r²SCAN predicts that La3Ir2O (space group C2/c) has an interband ε2 at 0.5 eV of 33, an interband ε2 at 0.75 eV of 21, an interband ε2 at 1 eV of 21, an interband ε2 at 1.25 eV of 20, an interband ε2 at 1.5 eV of 16 and an interband ε2 at 2 eV of 13. r²SCAN predicts that orthorhombic SrCu5P2 (space group Immm) has a ħω_p of 4.55 eV, a root mean square (RMS) electron velocity on the Fermi surface of 6.39 ×10⁵ m/s, a ρ·λ of 15.6 ×10⁻¹⁶ Ω m², a min. plasma freq. of 4.30 eV, a maximum Drude plasma frequency of 4.95 eV and a resistivity–mean free path product along the best axis of 13.7 ×10⁻¹⁶ Ω m². r2SCAN+U shifted to the HSE06 gap predicts that Ba2FeScO5 (space group Cmc21) has an index of refraction for a-polarized light (589 nm) of 2.05, a real part of the refractive index for E ∥ b at 589 nm of 2.02 and a n (E ∥ c, λ = 589 nm) of 1.98. r2SCAN+rVV10 gives RbLiNpTe3 (space group Cmcm) a formation energy per atom of -1.2 eV atom⁻¹. r2SCAN+rVV10 predicts that monoclinic PbZrBr6 (space group C2/m) has a hole DOS mass mdh of 2.4 m₀, an effective density of states for holes at T = 300 K of 9.3e+19 cm⁻³ and a ΔE(VB1–VB2) of 0.26 eV. r²SCAN predicts that tetragonal Sr2MnNi3As4 (space group P-4m2) has an occupation n_4p per As atom of 4.1 and a centroid of the occupied As 4p PDOS (EF = 0) of -3.66 eV. HSE06 predicts that rhombohedral HgMnCl6 (space group R-3m) has a computed direct gap Eg^dir of 1.90 eV and a computed band gap with SOC of 1.83 eV. r²SCAN predicts that rhombohedral K2TlYF6 (space group R3) has a Bader partial charge averaged over K sites of 0.90 e, a Bader partial charge averaged over Tl sites of 0.88 e, a Bader partial charge averaged over Y sites of 2.36 e and a Bader partial charge averaged over F sites of -0.84 e. r²SCAN gives antiperovskite Nd3InC a volume of 27 Å^3/atom. Measurements on it find a volume of 26.01 Å³/atom (diffraction). HSE06 gives trigonal KSnMoF6 (space group P3) a computed direct gap Eg^dir of 4.14 eV. r²SCAN predicts that triclinic Rb2Ti4H3F21 (space group P-1) has an elastic tensor component C45 of 1.1 GPa, an elastic tensor component C46 of 2.9 GPa and an elastic tensor component C56 of 1.9 GPa. r2SCAN+U predicts that orthorhombic BaTm2NiO5 (space group Pnma) has an occupation n_2p per O atom of 5.1 and an O 2p-band center vs. VBM (occupied states) of -2.37 eV.